First-principles data

At the PBEsol level, Ta5Ru [#12] shows a volume per atom of 16.8 A^3/atom. At the HSE06 level, MgNiP [#129] (remark: without LO-TO splitting) shows a highest-frequency Γ mode without LO–TO splitting of 356 cm-1. According to r2SCAN+D3(BJ), AgSb2F12 [P-1] (remark: doubtful: two programs disagree under rVV10) has a unit-cell edge length a of 5.078 angstrom. Experiment gives it a = 5.224, b = 5.467, c = 8.779 Å (single crystal, single-crystal X-ray diffraction, on the paper's own axes). At the HSE06 level, In3Ga2N4As [#160] ([0001] axis strained uniaxially by +2.25%) shows a volume per atom of 16.1 A^3/atom. At the PBEsol level, LiSrAs [P4/nmm] shows a conduction-band effective mass of 0.17 m_0. At the r2SCAN+D3(BJ) level, GaI [#12] shows a volume per atom of 37.4 A^3/atom. According to PBEsol, Nb3VGa2C2 [#156] (remark: without LO-TO splitting) has a highest-frequency Γ mode without LO–TO splitting of 668 cm-1. At the LDA (VWN) level, chalcopyrite MgSiN2 shows a theoretical Eg^dir of 3.592 eV. In experiments on MgSiN2 (Pna21), the smallest direct gap is 6.35 eV (film, optical transmittance). According to rVV10, WMo2S5Se [#156] has a directionally averaged hole effective mass (harmonic mean) of 0.898 m_0, a G_VRH of 36.09 GPa, a Young's modulus (Voigt–Reuss–Hill average) of 89.42 GPa, an elastic modulus C11 of 205.9 GPa and an elastic modulus C12 of 52.62 GPa. At the PBEsol level, Al2Hf2O7 [#12] shows a heat of formation of -3.08 eV atom⁻¹. According to optB86b-vdW, WPtNi [#107] has a volume per atom of 13.9 A^3/atom. According to HSE06, RbLiPtF6 [#149] has a theoretical VBM–CBM gap of 5.14 eV.